First-principles data

cubic magnesium silicide ((111) in-plane biaxial strain of +1%) was studied in r2SCAN, where its theoretical minimum direct energy gap equals 2.345 eV. In experiments on unstrained Mg2Si (Fm-3m), the smallest direct gap is 2.17 eV (roughly, at 77 K, by reflectivity).
ZnInAlS4 (I-4) ((100) in-plane biaxial strain of -1.5%) was studied in HSE06, where its theoretical minimum direct energy gap equals 3.268 eV, its ΔE vs. the undeformed cell equals 2.105 meV per atom and its mean in-plane stress (negative in compression) equals -1.000 GPa.
Within HSE06, chalcopyrite CuBS2 (+4.5% strain applied along the [001] axis) is found to have a theoretical minimum direct energy gap of 3.156 eV. Experimentally, CuBS2 (I-42d) has an optical gap of 3.61 eV (at an unstated temperature, by diffuse reflectance, on a powder).
Within SOGGA11-X, TiSnS4 (P-3m1) ((0001) in-plane biaxial strain of +0.75%) is found to have a theoretical minimum direct energy gap of 3.080 eV.
Within PBEsol, Be2GeSiP4 (I-4) is found to have a theoretical minimum direct energy gap of 1.106 eV.
RbBa2AgBr6 (R3) was studied in optB88-vdW, where its theoretical minimum direct energy gap equals 3.079 eV.
Within HSE06, Sr4SbPBr2 (I-4m2) (under 2 GPa) is found to have a theoretical minimum direct energy gap of 1.690 eV.
Within DD-r2SCANH, FrBa2F5 (I4/mmm) is found to have a theoretical minimum direct energy gap of 10.50 eV.